DFT results

crystal; symmetry; system; theory; remark; volume [Å^3/atom]; experiment
Cs2AuBi; Cmcm; -1.5% biaxial strain in the (001) plane; r²SCAN; -; 44.0; -
orthorhombic BiNbO4; Cmc21, no. 36; -1.5% biaxial strain parallel to (001); HSE; -; 13.7; unstrained BiNbO4 (P-1): volume = 13.55 Å³/atom (diffraction)
tetragonal CuCo2GaTe4; I-42m, no. 121; -; vdW-DF-cx; "not the ground state; doubtful"; 24.7; -
orthorhombic Mg2Pb3Se4Te; Imm2, no. 44; -; r²SCAN; -; 35.2; -
tetragonal AuCu4; I4/mmm, no. 139; -; r²SCAN; -; 12.7; -
tetragonal SrSb4O6Br2; I4/mmm, no. 139; -; BEEF-vdW; -; 19.9; -
InAlPAs; P3m1; -; r²SCAN0; -; 23.8; -
monoclinic ZrTa5B6; C2/m, no. 12; -2% biaxial strain parallel to (001); PET-MAD-S 1.6 (machine-learned potential); -; 12.2; -
cubic TaRuCoGa; F-43m, no. 216; +2% biaxial strain parallel to (111); LDA; -; 13.6; -
rhombohedral CSe2; R-3c, no. 167; external pressure of 1 GPa; HSE06+D3; -; 28.5; -
CaSiH6; R-3; -; r²SCAN; -; 9.3; -
Lu5Se4S; I4/mmm; -; GGA-PBEsol; -; 20.9; -
orthorhombic NbW2CN2; Amm2, no. 38; uniaxial strain ∥ [100]: -3%; MACE-MPA-0 (machine-learned potential); -; 10.2; -
orthorhombic VSnS3Se; Ima2, no. 46; -; GGA-PBEsol; -; 21.7; -
triclinic MnWCr10; P-1, no. 2; -; HSE; -; 11.5; -
CsCl-type RuAl; -; -; MACE-MPA-0 (machine-learned potential); -; 13.6; volume = 13.39 Å³/atom (diffraction)
monoclinic K2TaNbO6; Cm, no. 8; -; r²SCAN; -; 12.9; -
orthorhombic Cu2CoSnS4; Fmm2, no. 42; uniaxial strain ∥ [010]: -1%; GGA-PBEsol; -; 18.6; unstrained Cu2CoSnS4 (I-42m): volume = 19.63 Å³/atom (diffraction)
Pt7Pd; Fm-3m; +1.5% biaxial strain in the (001) plane; GFN1-xTB (tight binding); -; 17.1; -
trigonal Ni4CuIn5; P3m1, no. 156; -; GGA-PBEsol; -; 16.5; -
Ti4W5; P-3m1; -; GGA-PBEsol; -; 15.6; -
tetragonal Ta2PdSb3; P-4m2, no. 115; -; BLYP; -; 22.1; -
orthorhombic Ti6MoCu; Cmmm, no. 65; -; r²SCAN; -; 16.1; -
orthorhombic W3ZrS6Te2; Imm2, no. 44; uniaxial strain ∥ [001]: +2%; rVV10; -; 21.9; -
hexagonal URhIn; P-62m, no. 189; +1% biaxial strain parallel to (0001); MACE-MPA-0 (machine-learned potential); -; 21.1; -
monoclinic InNF; C2/m, no. 12; -; r²SCAN+rVV10; -; 20.1; -
V5Mn6Si; Cmmm; -; r²SCAN; doubtful; 13.2; -
tetragonal Ge2OF2; P42/nmc, no. 137; -; r²SCAN; doubtful: it relaxed to a cell whose proportions differ from the given one's by over 8%; 16.8; -
tetragonal TiCoNi; I4mm, no. 107; external pressure of 7.5 GPa; MACE-MPA-0 (machine-learned potential); -; 12.0; -
cubic Xe; Fm-3m, no. 225; -; rVV10; -; 54.3; -
orthorhombic CoNi5Ge3; Amm2, no. 38; -; MACE-MPA-0 (machine-learned potential); -; 11.9; -
trigonal Ca3Sc3Sn2TaO14; P321, no. 150; external pressure of 6 GPa; SevenNet-l3i5 (machine-learned potential); -; 13.6; -